DFT (PBE) run on aluminum niobate in No. 65, under biaxial strain of +1.6% in the (010) plane finished: volume = 11 Å³ per atom
DFT (PBE) run on ordered Sn0.75Si0.75Ge0.5C in No. 156, 5 GPa finished: density of states within about 0.4 eV of the Fermi level = 0.143 states/eV per atom
PET-OMat-S (machine-learned potential) run on SbAlNP in No. 156 finished: elastic constant C44 = 15.84 GPa
PET-OMat-S (machine-learned potential) run on NiMnCs2I6 in No. 164 finished: lowest optical phonon at the zone centre (negative if imaginary) = 20.90 cm⁻¹
DFT (PBE) run on ordered HfSn0.5Ge0.5O4 in No. 71, ε_biax = +1% in the (100) plane, all other strains zero finished: energy relative to the unstrained cell = 2.799 meV/atom, mean in-plane stress, positive in tension = 3.664 GPa
DFT (PBE) run on Pb6Se5Te in No. 156 (remark: doubtful) finished: mean electronic relative permittivity = 11.64, long-wavelength refractive index (mean over directions) = 3.412
DFT (PBEsol) run on BiCeBaNaO6 in No. 216 finished: volume = 16 Å³ per atom
DFT (r2SCAN) run on Co2NBr in No. 115 (remark: doubtful: it includes the strain energy of another functional's geometry) finished: formation energy = 0.3 eV per atom
DFT (PBE) run on RuFe in No. 123 (remark: doubtful) finished: lowest optical phonon at the zone centre (negative if imaginary) = 110.1 cm⁻¹
PET-MAD-S 1.6 (machine-learned potential) run on corundum-type indium oxide finished: bulk modulus = 172 GPa [measured: bulk modulus = 176 GPa (powder, room-temperature X-ray diffraction in a diamond anvil cell)]
PBE+D3(BJ) run on Sn2TiS3Se3 in No. 156, under biaxial strain of +1.6% in the (0001) plane finished: strain normal to the (0001) plane = -1.295 %
DFT (LDA) run on TaGaAs2I2 in No. 6, 1 GPa finished: volume = 24 Å³ per atom
PBEsol+D3(BJ) run on MgCu2-type Al2Lu finished: density of states within about 0.2 eV of the Fermi level = 0.619 states/eV per atom, shear modulus (Hill average) = 74.56 GPa, Young's modulus (Hill average) = 177.6 GPa, elastic constant C11 = 209.7 GPa, elastic constant C12 = 38.83 GPa, elastic constant C44 = 68.09 GPa
DFT (r2SCAN) run on Sc2Se2Te, sheet finished: hole mass (harmonic mean over directions) = 0.204 m_e
SevenNet-l3i5+D3(BJ) (machine-learned potential) run on BAlN2 in No. 187 finished: volume = 10 Å³ per atom
DFT (PBEsol) run on WHf2SiO8 in No. 119 finished: volume = 12 Å³ per atom
rev-vdW-DF2 run on aluminum nitride, two-dimensional (2D) nanosheet, biaxial in-plane strain ε = +0.8% finished: energy relative to the unstrained cell = 3.394 meV/atom, mean in-plane stress, positive in tension = 1.611 N/m
PET-OMAD-S (machine-learned potential) run on wurtzite boron phosphide finished: shear modulus (Hill average) = 137.6 GPa, Young's modulus (Hill average) = 321.8 GPa, elastic constant C11 = 359.8 GPa, elastic constant C12 = 80.82 GPa, elastic constant C13 = 42.22 GPa, elastic constant C33 = 412.0 GPa [measured: BP (F-43m): shear modulus = 136 GPa, Young's modulus = 324 GPa]
DFT (PBE) run on Ti2SiGeN4O2 in P1, -1% biaxial strain in the (001) plane finished: hole mass (harmonic mean over directions) = 1.689 m_e
DFT (PBEsol) run on PdCo in No. 187, +0.75% uniaxial strain parallel to [0001] finished: volume = 13 Å³ per atom
DFT (PBE) run on B1 yttrium nitride, +0.8% uniaxial strain parallel to [110] finished: lowest optical phonon at the zone centre (negative if imaginary) = 157.2 cm⁻¹
MEAM (force field) run on B2 NiAl in Pm-3m finished: volume = 12 Å³ per atom [measured: volume = 11.96 Å³/atom (diffraction)]
PET-OMAD-S (machine-learned potential) run on ordered Si0.5Ge0.5 in No. 8 finished: formation energy = 0.0 eV per atom
DFT (r2SCAN) run on NbTaCN in No. 8, +2.4% [100] uniaxial strain, lateral dimensions fixed finished: density of states within about 0.2 eV of the Fermi level = 0.535 states/eV per atom, mean Fermi velocity = 3.325 10⁵ m/s